DFT results

| crystal | space group | theory | remark | result | observed |
|---|---|---|---|---|---|
| PbTiN2 | P-6m2, #187 | DFT (PBE) | - | crystallographic density D_x 7.582 g/cm^3; average nearest-neighbor distance 2.231 Å; unit-cell edge length a 3.864 Å; length of lattice vector c 4.796 Å; average distance from the Pb site to its 5 nearest neighbors 2.298 Å | - |
| HfZrNiSi2 | I-4m2, #119 | DFT (PBEsol) | - | crystallographic density D_x 7.749 g/cm^3; average nearest-neighbor distance 2.512 Å; unit-cell edge length a 3.843 Å; length of lattice vector c 11.16 Å; average distance from the Zr site to its 8 nearest neighbors 2.626 Å | - |
| Mg2CdWSe6 | Imm2, #44 | r2SCAN meta-GGA | - | crystallographic density D_x 4.412 g/cm^3; average nearest-neighbor distance 2.465 Å; unit-cell edge length a 7.806 Å; lattice parameter b 8.083 Å; length of lattice vector c 9.767 Å; mean distance between the Se site and its first-shell neighbors 2.658 Å | - |
| ordered Si0.5Sn0.5 | P63/mmc, #194 | DFT (PBEsol) | - | crystallographic density D_x 5.572 g/cm^3; average nearest-neighbor distance 2.810 Å; unit-cell edge length a 3.771 Å; length of lattice vector c 7.105 Å; minimum distance from Sn to any other atom 2.810 Å | - |
| Zr2NbSiO8 | Cmmm, #65 | DFT (PBE) | - | crystallographic density D_x 5.196 g/cm^3; average nearest-neighbor distance 1.918 Å; unit-cell edge length a 6.635 Å; lattice parameter b 6.658 Å; length of lattice vector c 6.242 Å; average distance from the Nb site to its 6 nearest neighbors 2.067 Å | - |
| molybdic anhydride | Cmcm, #63 | rVV10 | - | crystallographic density D_x 4.651 g/cm^3; average nearest-neighbor distance 1.811 Å; unit-cell edge length a 3.790 Å; lattice parameter b 14.41 Å; length of lattice vector c 3.765 Å; minimum distance from Mo to any other atom 1.686 Å | MoO3 (orthorhombic, Pnma): density = 4.69 g/cm³ |
| TaVC2 | P-6m2, #187 | DFT (PBE) | - | crystallographic density D_x 8.806 g/cm^3; average nearest-neighbor distance 2.085 Å; unit-cell edge length a 3.612 Å; length of lattice vector c 4.272 Å; average distance from the V site to its 5 nearest neighbors 2.106 Å | - |
| Hf3MoS8 | P-3m1, #164 | rVV10 | - | crystallographic density D_x 5.684 g/cm^3; average nearest-neighbor distance 2.539 Å; unit-cell edge length a 3.586 Å; length of lattice vector c 23.29 Å; average distance from the Mo site to its 6 nearest neighbors 2.504 Å | - |
| CoRu2O4 | Fd-3m | DFT (PBEsol) | doubtful | crystallographic density D_x 7.472 g/cm^3; average nearest-neighbor distance 1.908 Å; unit-cell edge length a 8.330 Å; average distance from the Ru site to its 6 nearest neighbors 2.057 Å | - |
| TiTaC2 | Pmm2, #25 | DFT (PBE) | - | crystallographic density D_x 9.286 g/cm^3; average nearest-neighbor distance 2.239 Å; unit-cell edge length a 2.813 Å; lattice parameter b 3.047 Å; length of lattice vector c 5.277 Å; average distance from the C site to its 12 nearest neighbors 2.606 Å | - |
| β-gallium monosulfide | - | PBE+D3(BJ) | - | crystallographic density D_x 3.879 g/cm^3; average nearest-neighbor distance 2.355 Å; unit-cell edge length a 3.607 Å; length of lattice vector c 15.47 Å; average distance from the S site to its 3 nearest neighbors 2.355 Å | density = 3.86 g/cm³ (298 K), a = 3.587, c = 15.504 Å (2H hexagonal (beta), X-ray diffraction) |
| SbAlNP | P3m1, #156 | DFT (PBEsol) | - | crystallographic density D_x 4.251 g/cm^3; average nearest-neighbor distance 2.123 Å; unit-cell edge length a 3.912 Å; length of lattice vector c 5.710 Å; average distance from the Sb site to its 4 nearest neighbors 2.384 Å | - |
| elemental selenium | Pm-3m, #221 | r2SCAN+D3(BJ) | - | crystallographic density D_x 5.995 g/cm^3; average nearest-neighbor distance 2.797 Å; unit-cell edge length a 2.797 Å; minimum distance from Se to any other atom 2.797 Å | Se (hexagonal (metallic), P3121): density = 4.79 g/cm³ |
| carborundum | P-6m2, #187 | DFT (PBEsol) | - | crystallographic density D_x 3.717 g/cm^3; average nearest-neighbor distance 2.081 Å; unit-cell edge length a 2.844 Å; length of lattice vector c 2.557 Å; minimum distance from Si to any other atom 2.081 Å | SiC (moissanite (hexagonal), P63mc): density = 3.2 g/cm³ |
| Ge3S2Se | I4/mmm | DFT (PBEsol) | - | crystallographic density D_x 5.025 g/cm^3; average nearest-neighbor distance 2.653 Å; unit-cell edge length a 3.834 Å; length of lattice vector c 16.23 Å; average distance from the Ge site to its 6 nearest neighbors 2.709 Å | - |
| Ag6AlSb | Pmm2, #25 | DFT (PBEsol) | - | crystallographic density D_x 9.463 g/cm^3; average nearest-neighbor distance 2.845 Å; unit-cell edge length a 4.702 Å; lattice parameter b 5.877 Å; length of lattice vector c 5.055 Å; average distance from the Al site to its 12 nearest neighbors 2.886 Å | - |